Simulation summary

With PBEsol, we obtain for MoOS (F-43m) a volume of 13.6 Å3/atom. Calculations on NbTaCSi (R3m) (under 10 GPa) with PBEsol yield a volume of 13.3 Å3/atom. With PBEsol, we obtain for Sc2In2Al3N7 (Cm) ((001) in-plane biaxial strain of -2.25%) a volume of 10.2 Å3/atom. Calculations on γ-TiCu with SevenNet-l3i5 (machine-learned potential) yield a volume of 14.4 Å3/atom. As measured, it has a volume of 14.22 Å³/atom (diffraction). With PBE, we obtain for ordered Pb3Hg0.5Zn0.5Se4 (P2/m) ((001) in-plane biaxial strain of +2.4%) a volume of 30.5 Å3/atom. Calculations on HoNi8Ge3 (C2/c) with PBE yield a volume of 12.9 Å3/atom. With PBEsol, we obtain for Ti4VN5 (R-3m) ((11-20) in-plane biaxial strain of +2.25%) a volume of 9.4 Å3/atom. Calculations on MnFeSe2 (P-4m2) with rev-vdW-DF2 yield a volume of 18.1 Å3/atom. Calculations on lonsdaleite elemental silicon ((0001) in-plane biaxial strain of +4.5%) with PBEsol yield a volume of 21.6 Å3/atom. Experiment gives unstrained Si (Fd-3m) a volume of 20.02 Å³/atom (diffraction). With PBE, we obtain for ordered Ga0.2Al0.8As (R3m) ((0001) in-plane biaxial strain of +2.4%) a volume of 24.5 Å3/atom. With PBEsol, we obtain for W2RhCo5 (Amm2) ((100) in-plane biaxial strain of +3%) a volume of 12.1 Å3/atom. Calculations on ordered Hf0.25Zr0.5Ti0.25O2 (I-4) with PBEsol yield a volume of 10.8 Å3/atom.